DFT results

Compound & Space group & Case & Theory & Remark & Result & expt. \\
\hline
orthorhombic indium(II) sulfide & - & - & DFT (PBEsol) & - & energy of formation -0.55 eV per atom & formation enthalpy -140 kJ/mol (298 K, thermochemical tables) \\
CrB-type vanadium monoboride & - & - & PW91 & - & density of states within about 0.2 eV of the Fermi level 0.311 states/eV per atom; mean Fermi velocity 3.818 10⁵ m/s & - \\
In$_{2}$GaSe$_{2}$S & - & ultrathin sheet & PBE+D3 & doubtful: it includes the strain energy of another functional's geometry & energy of mixing from In2GaSe3 and In2GaS3 as such sheets -0.123 meV/atom & - \\
lithium fluoride & Fm$\bar{3}$m & silver atom occupying a lithium lattice site, 1 out of 16 & MACE-MPA-0 (machine-learned potential) & - & substitution energy 5.09 eV & - \\
Ag2CuSn & Pmn21 & (100) surface, 4.6 Å film & vdW-DF & doubtful: it includes the strain energy of another functional's geometry & surface energy 0.55 J/m² & - \\
ordered BeZn$_{2}$TeS$_{0.5}$Se$_{1.5}$ & Cm & - & DFT (PBEsol) & - & hole mass (harmonic mean over directions) 0.261 m_e; energy of mixing from Be2Zn4S3Se3 and Be2Zn4Te3Se3 in the P1 structure 40.93 meV/atom & - \\
indium(II) selenide & Pnnm & - & TPSS & doubtful: it includes the strain energy of another functional's geometry & energy of formation -0.49 eV per atom & InSe (phase not stated): formation enthalpy -28 kcal/mol (298 K) \\
α-PbO2 & Pbcn & (100) surface, 10.1 Å film & DFT (PBE) & - & electron affinity 7.52 eV & - \\